According to WC, a (11-20)-oriented surface of MgHg<sub>3</sub>ZnTe<sub>5</sub> in R3m, No. 160 (4.5 Å thick layer) has a valence band maximum below the vacuum level of 5.37 eV. According to DFT-PBEsol, ordered Na<sub>0.75</sub>Li<sub>0.25</sub>O in Amm2, No. 38 has an atomic volume of 13.8 Å3/atom. At the DFT-HSE06 level, the (001) surface of Ni4CuSe8 in F-43m (9.9 Å film) shows a computed electronic band gap of 0.00 eV. According to DFT-r2SCAN, the neutral gold vacancy in LaHfAu<sub>2</sub>Ga<sub>2</sub> in Amm2, No. 38 (calculated in a cell of 24 atoms) (remark: doubtful: the average over energy may be far from the value at the Fermi level itself, and can even change the other way) has an electronic density of states near the Fermi level (within about 0.4 eV) of 0.614 states/eV per atom. According to DFT-HSE06, a (100)-oriented surface of FrGaSSe in P-1, No. 2 (5.5 Å thick layer) has an average nearest-neighbor distance of 2.612 Å, a separation of the film's two opposite outermost atomic planes of 3.869 Å and a separation of the closest pair of atoms of 2.220 Å. According to DFT-r2SCAN, the neutral rhodium vacancy in Fe<sub>5</sub>Rh in P-3m1, No. 164 (Fe-rich limit, 36-atom supercell) (remark: doubtful: it includes the strain energy of another functional's geometry) has a defect formation energy of 1.97 eV. According to DFT-r2SCAN, KBaBi in P6<sub>3</sub>/mmc, No. 194 has a directionally averaged hole effective mass (harmonic mean) of 0.131 m_0. At the MACE-MPA-0 (machine-learned potential) level, HgSe in Cmc21 shows a polycrystalline shear modulus in the Voigt-Reuss-Hill approximation of 12.58 GPa, a Hill-averaged Young's modulus of 34.14 GPa, a Poisson's ratio (Voigt–Reuss–Hill average) of 0.357, a longitudinal sound velocity v<sub>l</sub> (polycrystalline) of 2.753 km s⁻¹, a S-wave velocity of the polycrystalline material of 1.298 km s⁻¹ and a Debye temperature from elastic constants of 138.3 K. Experimentally, HgSe (F-43m) has a shear modulus of 14.8 GPa (isotropic average of measured elastic constants) and a Poisson's ratio of 0.361 (isotropic average of measured elastic constants). Experimentally, HgSe (zincblende, F-43m) has a Debye temperature of 151 K (from elastic constants, low-temperature limit). According to PET-OMat-S (machine-learned potential), MnFe5Ni6 in P4/mmm has a c<sub>44</sub> of 119.9 GPa and a Poisson's ratio (Voigt–Reuss–Hill average) of 0.285. At the DFT-r2SCAN level, CuAgB<sub>2</sub>Se<sub>4</sub> in I-4, No. 82 shows a calculated density of 5.846 g/cc, an average nearest-neighbor distance of 2.193 Å, a unit cell dimension a of 5.521 Å, a c of 9.486 Å, an average distance from Cu to its 4 nearest neighbors of 2.454 Å and an average distance from Ag to its 4 nearest neighbors of 2.569 Å. At the DFT-HSE06 level, BaMgRu<sub>2</sub>O<sub>8</sub> in I-4, No. 82 shows a computed electronic band gap of 1.30 eV. At the OFR2 level, Ge-III shows a computed largest E<sub>g</sub> near the Fermi energy of 0.602 eV and a computed occupied-unoccupied gap of 0.602 eV.